Compound  Symmetry  System  Functional  Volume per atom [Å3/atom]  measured
BPO₄  P3₂21, trigonal  at 15 GPa  PBEsol  8.5  BPO4 (P3121) at ambient pressure: volume 9.48 Å³/atom (diffraction)
PbTiO₂Se  P4mm, tetragonal  -  SevenNet-l3i5 (machine-learned potential)  18.3  -